Simulation summary

Q: What does optB88-vdW give for NaCl-type cesium hydride?
A: The cell volume per atom is 31 A^3/atom.
When it is measured, the volume is 32.40 Å³/atom (diffraction).

Task: estimate the r2SCAN+rVV10 result for cubic niobium nitride.
Answer: cell volume per atom 11 A^3/atom
In experiments on it, the volume is 10.50 Å³/atom (diffraction).